{"compound": "CdAl2SiAs4", "space_group": "I-42m", "method": "r2SCAN+rVV10", "calculated band gap [eV]": 1.76}
{"compound": "EuMg3(BF4)8", "space_group": "C2/m", "method": "r2SCAN+rVV10", "formation energy [eV per atom]": -3.33}
{"compound": "Hf8N", "space_group": "Pnnm", "system": "(011) surface", "method": "r2SCAN meta-GGA", "surface energy [J/m²]": 2.10}
{"compound": "Mg5Ta4O15", "space_group": "P3", "method": "r2SCAN meta-GGA", "electronic permittivity by r2SCAN": 4.19}
{"compound": "β-V2O5", "space_group": "P21/m", "method": "r2SCAN+D4", "exfoliation energy [meV/Å²]": 20.2}
{"compound": "Zn4Ta2O9", "space_group": "Pbcn", "method": "r2SCAN meta-GGA", "net magnetic moment [μB per atom]": 0.00}
{"compound": "In2V3Cl8", "space_group": "P63/mmc", "method": "HSE06 hybrid DFT", "calculated least direct gap [eV]": 2.66}
{"compound": "(010)-oriented Mg3Sc2GeS4 surface", "space_group": "Cm", "method": "r2SCAN meta-GGA", "ionization potential [eV]": 4.47}
{"compound": "In4GaAs5", "space_group": "I-4", "method": "r2SCAN+rVV10", "shear modulus [GPa]": 32, "Young's modulus [GPa]": 81}
{"compound": "SnV9O25", "space_group": "P-1", "method": "r2SCAN+U", "shear modulus [GPa]": 36, "Young's modulus [GPa]": 83}
{"compound": "CuInGaO4", "space_group": "P21/m", "method": "r2SCAN meta-GGA", "formation energy [eV per atom]": -1.60}
{"compound": "Ge2SeS", "space_group": "Pmc21", "method": "r2SCAN meta-GGA", "density [g/cm³]": 4.54, "energy above competing phases [meV/atom]": 46, "cohesive energy [eV/atom]": 3.53}
{"compound": "LiMnPO4", "space_group": "I212121", "method": "r2SCAN+U", "largest atomic moment [μB]": 4.11, "magnetisation [T]": 0.00, "lead of parallel spins over the best other order [meV per magnetic atom]": -6, "measured": "LiMnPO4 (olivine, Pnma): ordered moment 4.29 μB (for Mn)"}
{"compound": "(21-30)-oriented Re3Pt4 surface", "space_group": "P63/m", "method": "r2SCAN meta-GGA", "surface energy [J/m²]": 2.40}
{"compound": "PdAu3Re4N8", "space_group": "P63/mmc", "method": "r2SCAN meta-GGA", "volume [Å³ per atom]": 11.6}
{"compound": "BaLaTi2N4", "space_group": "P4/nmm", "method": "r2SCAN meta-GGA", "volume [Å³ per atom]": 15.2}
{"compound": "NaLiAc2O2Te2", "space_group": "P4/nmm", "method": "r2SCAN+rVV10", "formation energy [eV per atom]": -2.49}
{"compound": "GaAlTe2", "space_group": "I4/mcm", "method": "r2SCAN+rVV10", "formation energy [eV per atom]": -0.33}
{"compound": "L-SbOF", "method": "an optimally tuned hybrid with spin-orbit coupling", "calculated band gap [eV]": 5.50}
{"compound": "MgHf2TiN4", "space_group": "P4/mmm", "method": "r2SCAN meta-GGA", "formation energy [eV per atom]": -1.79}
{"compound": "LaRu2AsN", "space_group": "Cmcm", "method": "r2SCAN meta-GGA", "volume [Å³ per atom]": 16.2}
{"compound": "Nd2MgNi2", "space_group": "P4/mbm", "system": "face: (0 0 1)", "method": "r2SCAN, with faces that a learned potential relaxed and DFT didn't", "formation energy of a 5 nm particle, from slabs that a learned potential relaxed and DFT didn't [eV per atom]": -0.043}
{"compound": "(010)-oriented Sc2Co3Al9 surface", "space_group": "C2/c", "system": "without spin polarization", "method": "r2SCAN meta-GGA", "surface energy [J/m²]": 1.69}
{"compound": "HfZrO4", "space_group": "P212121", "method": "r2SCAN meta-GGA", "electronic permittivity by r2SCAN": 4.91}
{"compound": "SrTa2O6", "space_group": "I4/mmm", "method": "HSE06 hybrid DFT", "calculated band gap [eV]": 3.66, "measured": "SrTa2O6 (phase not stated): band gap 4.4 eV (powder)"}
{"compound": "bismuthinite (Bi2S3)", "space_group": "Pnma", "method": "the RPA on formation and cohesion (on r2SCAN's orbitals)", "formation energy by the RPA [eV per atom]": -0.43, "cohesive energy by the RPA [eV per atom]": 3.08, "measured": "formation enthalpy -143.1 kJ/mol, or -0.2966 eV/atom (orthorhombic, 298 K), cohesive energy 1393.7 kJ/mol (298 K, enthalpy of atomisation at 298.15 K)"}
{"compound": "Ba4Bi2InGaO12", "space_group": "R-3", "method": "r2SCAN meta-GGA", "volume [Å³ per atom]": 14.5}
{"compound": "FeCoSi", "space_group": "Pnma", "system": "(210) surface", "method": "r2SCAN meta-GGA", "work function [eV]": 4.68}
{"compound": "(10-1)-oriented LiYbYWO6 surface", "space_group": "P21", "method": "r2SCAN meta-GGA", "surface energy [J/m²]": 1.01}
{"compound": "PbP2O7", "space_group": "P-1", "method": "HSE06 hybrid DFT", "calculated least direct gap [eV]": 4.11, "calculated band gap with spin-orbit coupling [eV]": 4.07}
{"compound": "NaNbN2", "space_group": "R-3m", "method": "HSE06 hybrid DFT", "formation energy [eV per atom]": -0.84}
{"compound": "Ba2SrLa2Al2O9", "space_group": "I4/mmm", "method": "r2SCAN meta-GGA", "density [g/cm³]": 6.09, "cohesive energy [eV/atom]": 6.21}